Calculated properties

LuReNiAl(110) slab in F-43m, d_slab = 4.4 Å; PBE; surface energy 1.09 J/m2
TiMoCo2Si2 in Pmn21; SevenNet-0 (machine-learned potential); lowest optical phonon at the zone centre (negative if imaginary) 104.0 cm⁻¹
α-alumina in R-3c; mBJ; computed widest gap near the Fermi level 7.567 eV; computed gap between filled and empty levels 7.567 eV; vs lab value: optical gap = 8.7 eV (alpha (corundum), optical absorption)
YbZrSi2 in Amm2; PBE; lattice constant a 3.742 Å; lattice constant b 4.094 Å; lattice constant c 10.39 Å; density 6.686 g/cm³; mean distance to the nearest neighbour 2.640 Å; shortest distance between two atoms 2.449 Å
GaBO2S in Ima2; PBEsol; lattice constant a 4.778 Å; lattice constant b 9.011 Å; lattice constant c 6.197 Å; density 3.599 g/cm³; mean distance to the nearest neighbour 1.669 Å; shortest distance between two atoms 1.367 Å
orthorhombic palladium monosilicide(001) slab, d_slab = 9.1 Å; SevenNet-0 (machine-learned potential); surface energy 1.12 J/m2
Mo2SSe3 in P3m1; HSE06@PBE; computed widest gap near the Fermi level 1.267 eV; computed gap between filled and empty levels 1.267 eV
TiMo7 in Cmmm; LDA; density of states within about 0.4 eV of the Fermi level 0.556 states/eV per atom
Cr3NiSb4 in P-3m1, As substituting for Sb (next to 6 Cr), 25% As; r²SCAN+rVV10; density of states within about 0.4 eV of the Fermi level 0.475 states/eV per atom; spin polarisation near the Fermi level 6.29 %; net spin moment of the cell 9.801 μB; largest spin moment on one atom 3.330 μB
TiTaGe2(010) slab in Amm2, d_slab = 7.5 Å; LDA; mean distance to the nearest neighbour 2.598 Å; distance between the film's outermost nuclei 5.818 Å; shortest distance between two atoms 2.569 Å
HfC, (110) film, about 10 Å thick, with Nb for the outermost Hf; PBEsol; work function 4.34 eV
hexagonal cadmium telluride(10-10) slab, d_slab = 8.1 Å; MACE-MPA-0 (machine-learned potential); surface energy 0.15 J/m2
Mg6Zn5In in Imm2; r2SCAN (remark: doubtful: the cell and its end members may not have kept one structure); energy of mixing from MgIn and MgZn in the P-6m2 structure -12.07 meV/atom
Ga2AlAs3(010) slab in Imm2, d_slab = 18.3 Å; GLLB-SC; computed band gap 1.81 eV
SnSi3O8 in Cmmm, neutral Si monovacancy (site 2 of 2), supercell size: 24 atoms, reference: pure elements; MACE-MPA-0 (machine-learned potential); defect formation energy 12.01 eV
BiSbTe3, neutral Te monovacancy (next to 3 Bi and 3 Sb) in a sheet, 35-atom supercell; HSE06; computed widest gap near the Fermi level 0.887 eV; computed gap between filled and empty levels 0.887 eV
rutile manganese(II) fluoride in P42/mnm, neutral Li interstitial, 24-atom supercell; PBE (remark: doubtful); net spin moment of the cell 0.004 μB; largest spin moment on one atom 4.471 μB
Ti2N2O(010) slab in Cmc21, d_slab = 6.0 Å; MACE-MPA-0+D3(BJ) (machine-learned potential); surface energy 1.50 J/m2
Rb2AgInCl6 double perovskite; PET-MAD-S 1.6 (machine-learned potential); energy of formation -1.65 eV/atom
Mg2PCl(11-20) slab in P-6m2, d_slab = 11.2 Å; PBE (remark: doubtful: it includes the strain energy of another functional's geometry); surface energy 0.25 J/m2
Si3Ge2Sn in P3m1, As replacing Ge (site 1 of 2), doped with 12.5% arsenic; revPBE; computed gap between filled and empty levels 0.000 eV
GeSi2C2Sn in P3m1, P replacing C (next to 4 Si), sublattice concentration 1/8; PET-OMat-S (machine-learned potential); substitution energy -1.15 eV
cubic strontium fluoride in Fm-3m; PBEsol; lattice constant a 5.755 Å; vs lab value: a = 5.81 Å (fluorite)
IrPt3Ge2Si2 in Pm, As replacing Ge (next to 2 Ge, 1 Ir and 5 Pt), doped with 25% arsenic; PBEsol; density of states within about 0.4 eV of the Fermi level 0.305 states/eV per atom
Ge2AsP in Cm; LDA (remark: doubtful: the gap is so narrow that the bands may be inverted); mean electron mass 0.11 m_e
VS (vanadium monosulfide) in Pnma; SevenNet-0 (machine-learned potential); energy of formation -0.92 eV/atom; vs lab value: VS (B8, P63/mmc): formation enthalpy = -188 kJ/mol (298 K)
Cs2KRbS6 in Cm; PBE; energy of formation -0.83 eV/atom
Ta3Nb in Fm-3m; PBE; density 14.47 g/cm³; mean distance to the nearest neighbour 2.872 Å; lattice constant a 6.633 Å; mean distance from Nb to its 8 nearest neighbours 2.872 Å; mean distance from Ta to its 8 nearest neighbours 2.872 Å
Sn2Ge7Si7 in C2, neutral Sn on the Si site (next to 1 Ge and 3 Si), 32-atom supercell; PBEsol; mean outward shift of the defect site's first shell of neighbours 0.170 Å; largest shift of a host atom 0.189 Å
GeSiO4 in C2, Al replacing Si, doped with 12.5% aluminum; PBE0; computed widest gap near the Fermi level 4.923 eV; computed gap between filled and empty levels 1.444 eV; net spin moment of the cell 1 μB; largest spin moment on one atom 0.314 μB
tetragonal cesium superoxide, Ba replacing Cs, sublattice concentration 1/8; rSCAN (remark: doubtful); density of states within about 0.4 eV of the Fermi level 1.188 states/eV per atom
CdZnTe2 in P-4m2, neutral Te on the Cd site, 32-atom supercell; mBJ; computed widest gap near the Fermi level 1.409 eV; computed gap between filled and empty levels 1.409 eV